HfZr2S6 [P-3m1, #164], sheared by +0.75% between the [1-100] and [11-20] axes by r2SCAN+D3(BJ) -> hole eff. mass (directional harmonic avg.) 0.787 m_0, E_strain 0.233 meV per atom, σ_shear 0.446 GPa
PtPdSi [F-43m] by DFT-r2SCAN -> lowest ω_opt(Γ) (< 0 if imaginary) 176.5 cm^-1
Ga2PAs [P3m1], P3m1 order with 17% unlike pairs by DFT-r2SCAN -> computed electronic band gap 1.5 eV; vs experiment: Ga2PAs (alloy, F-43m): band gap 2.0 eV (300 K)
AgNiAsBr [R3m] by DFT-PBE -> density 6.587 g/cm^3, avg. NN distance rNN 2.529 Å, unit cell dimension a 3.578 Å, lattice constant c 21.93 Å, average nearest-neighbor distance at the 4-coordinate Br site 2.618 Å